Crystal & Space group & Case & Functional & Remark & Result & measured \\
\hline
ordered HgMo$_{0.5}$W$_{0.5}$O$_4$ & C2, No. 5 & - & r2SCAN+D3(BJ) & - & static dielectric constant κ 12 & - \\
ZrCo$_2$P$_2$ & P$\bar{3}$m1, No. 164 & at 1.5 GPa & DFT (LDA) & - & volume 13 A^3/atom & - \\
Na$_2$SrPbCl$_6$ & R3, No. 146 & +2.25% shear strain between [11-20] and [1-100] & DD-RSH-CAM+SOC & - & calculated direct gap E$_g$,dir 6.352 eV & - \\
Mn4Al4SiGe3 & I4mm & - & DFT-PBEsol & - & formation energy -0.3 eV per atom & - \\
ordered ZnGeP$_{1.5}$As$_{0.5}$ & C2, No. 5 & - & PET-OMAD-S (machine-learned potential) & - & polycrystalline shear modulus in the Voigt-Reuss-Hill approximation 44.68 GPa; modulus of elasticity (Hill average) 112.2 GPa; isotropic Poisson ratio (VRH) 0.256; polycrystalline longitudinal sound velocity 5.480 km/s; transverse wave speed c$_T$ in a polycrystalline solid 3.139 km/s; θ$_D$ from the mean sound velocity 380.5 K & - \\
GaAl$_2$N$_3$ & P3m1, No. 156 & at 4.5 GPa & hybrid DFT (HSE06) & - & calculated direct gap E$_g$,dir 4.512 eV & GaAl2N3 (alloy, P63mc): band gap 4.87 eV (film, optical transmittance and reflectance) \\
KIn2TaSe4 & I-42m & - & DFT-PBEsol & - & second-order elastic constant C$_{33}$ 31.48 GPa; second-order elastic constant C$_{44}$ 3.57 GPa; highest Γ-point phonon frequency of the simulation cell 274.1 cm-1; isotropic Poisson ratio (VRH) 0.352; polycrystalline longitudinal sound velocity 2.382 km/s; transverse wave speed c$_T$ in a polycrystalline solid 1.139 km/s & - \\
Heusler Co$_2$MnGa & Fm$\bar{3}$m, No. 225 & +4.5% uniaxial strain along [111] & PET-OMat-S (machine-learned potential) & without LO-TO splitting & ω$_{max}$(Γ) 260 cm-1 & Co2MnGa (Fm-3m): highest zone-centre phonon 260 cm⁻¹ (film, room-temperature infrared reflectance and transmittance) \\